We ran PET-MAD-S 1.6+D3(BJ) (machine-learned potential) on trigonal elemental selenium [P3₂21] (+1.6% (0001) biaxial strain) (remark: doubtful: it relaxed to a cell whose proportions differ from the given one's by over 8%) and found that its cell volume per atom is 28.3 Å^3/atom. When unstrained Se (P3121) is measured, the volume is 27.26 Å³/atom (diffraction). When BaMg₂P₂ [P3̄m1] is calculated with SCAN, the calculated direct gap Eg,dir is 2.108 eV. We ran PBE+D3(BJ) on HfZrSn₂S₈ [P3m1] (+0.8% (0001) biaxial strain) and found that its cell volume per atom is 22.6 Å^3/atom. When tetragonal double perovskite Sr₂CdWO₆ (at a pressure of 10 GPa) is calculated with HSE06@PBE, the calculated direct gap Eg,dir is 4.861 eV.